BaAg2GeS4 (I-42m) / r2SCAN+rVV10 / calculated VBM–CBM gap: 0.98 eV [observed: band gap = 2.02 eV (powder, UV-Vis-NIR diffuse reflectance)]
Au3 N20 O56 Sb1 (#2), start: r²SCAN / GW (G₀W₀@r2SCAN) / calculated VBM–CBM gap: 4.90 eV
Cu2 Ge1 Mn1 Se4 (#31) / DFT-r2SCAN / calculated VBM–CBM gap: 0.58 eV [observed: band gap = 1.48 eV]
Rb2AgTaS4 (rubidium silver tantalum sulfide) (#70) / DD-RSH-CAM with spin-orbit coupling / calculated VBM–CBM gap: 4.71 eV
Ag8 Co1 S8 Sn3 Te4 (#42) / r2SCANh / calculated VBM–CBM gap: 0.00 eV
As1 Sb1 Se3 (#62) / G0W0 with spin-orbit coupling / calculated VBM–CBM gap: 0.97 eV
Na2 O7 Si2 Zn2 (#40) / DFT-r2SCAN / calculated VBM–CBM gap: 4.06 eV
B2 RuGa (Pm-3m) / r2SCAN+rVV10 / calculated VBM–CBM gap: 0.00 eV